Computed values

Task: estimate the PBEsol result for Nb3Se (Pm-3n, No. 223).
Answer: bulk modulus 176 GPa

Task: estimate the PBEsol result for PbGe2 (I41/amd).
Answer: bulk modulus 47 GPa

Q: What does HISS give for Na2HgSiS4 (I-42m)?
A: The bulk modulus is 43 GPa.

Q: What does PBEsol give for MoAu2Cu (P4/mmm)?
A: The bulk modulus is 203 GPa.

Task: estimate the PBEsol result for ZrSiC2 (Pmn21).
Answer: bulk modulus 209 GPa

Q: What does PET-OMAD-S (machine-learned potential) give for Fe (Fm-3m, No. 225)?
A: The bulk modulus is 300 GPa.
Experimentally, Fe (Im-3m) has a bulk modulus of 170 GPa (293 K).

Task: estimate the HISS result for TlIrTe2 (P-3m1, No. 164).
Answer: bulk modulus 59 GPa

Q: What does PET-MAD-S 1.6 (machine-learned potential) give for WS2O (P6/mmm, No. 191)?
A: The bulk modulus is 107 GPa.

Q: What does PET-OMat-S (machine-learned potential) give for NbMo5W2 (P-4m2)?
A: The bulk modulus is 234 GPa.

Q: What does PBEsol give for MgIn2GeN4 (Pm, No. 6)?
A: The bulk modulus is 137 GPa.

Q: What does PBEsol give for NaAu3ZrSe4 (P-43m, No. 215)?
A: The bulk modulus is 46 GPa.

Task: estimate the PET-MAD-S 1.6 (machine-learned potential) result for BaSc2ZnSe5 (I4/mcm, No. 140).
Answer: bulk modulus 64 GPa

Task: estimate the r2SCAN result for cristobalite-type BPO4 (I-4) (at 12 GPa).
Answer: bulk modulus 111 GPa
In experiments on BPO4 (I-4), the bulk modulus is 56 GPa (powder, high-pressure X-ray diffraction).

Q: What does PBEsol give for VPd2 (Cmcm, No. 63)?
A: The bulk modulus is 213 GPa.

Task: estimate the PBEsol result for Na2SnZrSe3S (Pm, No. 6).
Answer: bulk modulus 40 GPa

Q: What does PBEsol give for SrZrPb2O7 (C2, No. 5)?
A: The bulk modulus is 106 GPa.

Q: What does PBEsol give for Sc6RhP2 (P-62m, No. 189)?
A: The bulk modulus is 96 GPa.

Q: What does HSE06 give for Sn2ZnN (C2/m, No. 12)?
A: The bulk modulus is 35 GPa.

Q: What does PBEsol give for Nb2IrPt5 (I4/mmm, No. 139)?
A: The bulk modulus is 291 GPa.

Task: estimate the PBEsol result for RbCuTe (P-6m2, No. 187).
Answer: bulk modulus 32 GPa

Task: estimate the PET-OMat-S+D3(BJ) (machine-learned potential) result for LiCd2InSe2S2 (Fmm2, No. 42).
Answer: bulk modulus 44 GPa

Q: What does PBEsol give for Eu4Pt (P2/m)?
A: The bulk modulus is 20 GPa.

Q: What does BEEF-vdW give for PtN2O2 (R-3m, No. 166)?
A: The bulk modulus is 36 GPa.

Q: What does MACE-MPA-0 (machine-learned potential) give for K2GaAlO4 (P2/m)?
A: The bulk modulus is 112 GPa.